Computed values

- Na5Cl4Br (R-3m), +2.4% biaxial strain in the (0001) plane: DFT (PBEsol) V/N 23.3 Å³ per atom
- CeB6 (cerium hexaboride) (Pm-3m), +1% uniaxial strain along [111]: SevenNet-l3i5 (machine-learned potential) (remark: without LO-TO splitting) highest phonon wavenumber at q = 0 (without LO–TO splitting) 1359 cm^-1; vs experiment: unstrained CeB6 (Pm-3m): highest zone-centre phonon = 1271 cm⁻¹ (single crystal, 300 K, Raman scattering)